Crystal; Space group; Case; Functional; Remark; Result; measured
Zn2InAl3O8; Cm; +2% uniaxial strain along [100]; HSE06@PBE; -; calculated lowest direct bandgap 3.838 eV; -
InGaPSb; Pmm2; -2.4% biaxial strain in the (100) plane; SevenNet-l3i5+D3(BJ) (machine-learned potential); -; "total energy per atom referenced to zero strain 9.110 meV atom⁻¹; average in-plane stress (tensile positive) -2.288 GPa"; -
delafossite copper indium oxide; R-3m, no. 166; (11-20) in-plane biaxial strain of -1.6%; SevenNet-l3i5 (machine-learned potential); without LO-TO splitting; highest optical phonon frequency at Γ 648 cm-1; unstrained CuInO2 (3-layer polytype, R-3m): highest zone-centre phonon 678 cm⁻¹ (powder, Raman)
K₂TaNbO₆ (potassium tantalum niobium oxide); Fm-3m, no. 225; -; r²SCAN; -; calculated bandgap energy 2.16 eV; KTa0.5Nb0.5O3 (alloy): band gap 3.6 eV
VSnSe₄ (vanadium tin selenide); P2/m, no. 10; -; DFT-LDA; -; net spin moment 0.00 μB/atom; -
KLaPt2Sb2; Pmm2; -; LAK; -; D(E) averaged from about 0.2 eV below to about 0.2 eV above EF 0.512 states/eV per atom; -
Ti₂WGe₆ (titanium tungsten germanide); C222, no. 21; (001) in-plane biaxial strain of -3%; r²SCAN; -; "D(E) averaged from about 0.2 eV below to about 0.2 eV above EF 0.294 states/eV per atom; total energy per atom referenced to zero strain 32.88 meV atom⁻¹; average in-plane stress (tensile positive) -12.04 GPa"; -
nickel orthotellurate; R3, no. 146; -; r²SCAN; not the ground state; cell volume per atom 10.3 Å3/atom; volume 10.34 Å³/atom (diffraction)
Al₂NP; P3m1, no. 156; (0001) in-plane biaxial strain of -2.4%; PET-OMat-S (machine-learned potential); -; "total energy per atom referenced to zero strain 10.77 meV atom⁻¹; average in-plane stress (tensile positive) -5.027 GPa"; -
germanium monoxide; -; two-dimensional structure; GGA-PBEsol; -; "avg. NN distance rNN 2.071 Å; out-of-plane distance between the outermost atoms 2.113 Å; lattice parameter a 3.563 Å; Ge-site bond length averaged over the 4 nearest neighbours 2.071 Å"; -
SnCdSeTe; Pm, no. 6; constrained to the SnGeSeTe lattice; rVV10; -; D(E) averaged from about 0.2 eV below to about 0.2 eV above EF 0.117 states/eV per atom; -
W₂TeO₉; Cmmm, no. 65; applied [001]–[010] shear of +4.5%; PBE0@PBE; -; calculated lowest direct bandgap 3.670 eV; -
zirconia; P4₂/nmc, no. 137; (001) in-plane biaxial strain of +1.5%; r2SCAN+SOC; -; cell volume per atom 11.6 Å3/atom; unstrained ZrO2 (P42/nmc): volume 11.16 Å³/atom (diffraction)
Zr₃Ta₃Ga₄ intermetallic; Amm2, no. 38; (001) in-plane biaxial strain of +0.8%; PET-OMat-S (machine-learned potential); -; cell volume per atom 18.5 Å3/atom; -
PdPtSn8; C222; +3% uniaxial strain along [100], other dimensions held; r²SCAN; -; "total energy per atom referenced to zero strain 6.929 meV atom⁻¹; stress along the uniaxial loading direction (positive for tension) 3.157 GPa"; -
In₂PAs; Pmn2₁, no. 31; -; GFN1-xTB (tight binding); -; ΘD (elastic) 213.4 K; -
WGe₂SiO₈; Cmm2, no. 35; -; GGA-PBEsol; -; formation energy per atom -1.93 eV atom⁻¹; -
ScCu2InO4; C2/m; +3% uniaxial strain along [001], other dimensions held; GGA-PBEsol; doubtful; reciprocal of the direction-averaged inverse hole effective mass 3.893 m_0; -
beta-copper(I) tetraiodomercurate(II); I-42m, no. 121; +2.4% strain applied along the [110] axis; GGA-PBEsol; -; calculated lowest direct bandgap 0.576 eV; Cu2HgI4 (I-42m): band gap 1.96 eV (film, optical measurement)
cubic BaZrO3; Pm-3m; -1.5% biaxial strain in the (001) plane; PET-MAD-S 1.6+D3(BJ) (machine-learned potential); -; cell volume per atom 14.4 Å3/atom; unstrained BaZrO3 (Pm-3m): volume 14.73 Å³/atom (diffraction)
KCsClI; P4/mmm, no. 123; -; PET-OMAD-S (machine-learned potential); -; cell volume per atom 45.0 Å3/atom; -
CdHgSTe; R3m, no. 160; at 1 GPa; Stillinger-Weber (force field); -; cell volume per atom 28.6 Å3/atom; -
Ga₃AlN₄ (gallium aluminum nitride); Cm, no. 8; (010) in-plane biaxial strain of -2%; GFN1-xTB (tight binding); -; "total energy per atom referenced to zero strain 6.479 meV atom⁻¹; average in-plane stress (tensile positive) -4.133 GPa"; -
titanium aluminide; P4/nmm, no. 129; +2% strain applied along the [110] axis; PET-MAD-S 1.6 (machine-learned potential); doubtful: it relaxed to a cell whose proportions differ from the given one's by over 8%; "total energy per atom referenced to zero strain 1.783 meV atom⁻¹; stress along the uniaxial loading direction (positive for tension) 1.475 GPa"; -